Calculated properties

orthorhombic GaSb₃SnZn (No. 44), point defect Al_{Sn}
functional: a hydrogen-like model (on r²SCAN+rVV10's band mass)
remark: a hydrogen-like estimate
defect's deepest level, from the nearer band edge: 0.01 eV
Al's acceptor level above the valence-band top: 0.01 eV

CsAu3S2 (P-3m1)
functional: r²SCAN+rVV10
volume: 27.8 Å³/atom
experimental value: volume 28.11 Å³/atom (diffraction)

triclinic BiCdSb (No. 1)
functional: r²SCAN+rVV10
volume: 29.0 Å³/atom

triclinic H₂N₃O₉Rb (No. 1)
functional: r²SCAN+rVV10
bulk modulus: 12 GPa

tetragonal BiNaNi₇ (No. 129)
functional: r²SCAN+rVV10
shear modulus: 33 GPa
Young's modulus: 83 GPa

orthorhombic CaHfO₃ (No. 62)
functional: a hybrid's calculation of manganese's light (HSE06 ΔSCF on r²SCAN+U's structure, scaled to measurement)
energy of Mn²⁺'s emission: 1.98 eV

cubic AlLaMnO₆Sr (No. 216)
functional: DFT (PBEsol)
density: 6.25 g/cm³
energy above competing phases: 11 meV/atom

tetragonal CoFe₃Rh₄ (No. 123)
functional: DFT (r2SCAN)
theoretical band gap: 0.00 eV

Tl4SiCS6 (P-1), (1-10) surface
functional: r²SCAN+rVV10
surface energy: 0.26 J/m2

tetragonal Al₃N₅SnZn(111) slab (No. 82)
functional: DFT (r2SCAN)
remark: may be polar
surface energy: 2.37 J/m2

tetragonal ordered TiRu₂Sn₀.₅Ge₀.₅ (No. 123)
functional: DFT (r2SCAN)
bulk modulus: 236 GPa

rhombohedral Al₃Ga₅O₁₄Pd (No. 146)
functional: DFT (r2SCAN)
shear modulus: 100 GPa
Young's modulus: 252 GPa

monoclinic O₅PSb (No. 15)
functional: evGW0 from r²SCAN
least direct gap by evGW0: 6.39 eV

NaGa3Ge (P4/mmm), (001) surface
functional: DFT (r2SCAN)
work function: 3.54 eV

monoclinic AlO₃Ta (No. 8)
functional: r²SCANh
energy of formation: -2.93 eV/atom

hexagonal Na₆S₅Se (No. 189)
functional: r²SCAN+rVV10
energy of formation: -1.02 eV/atom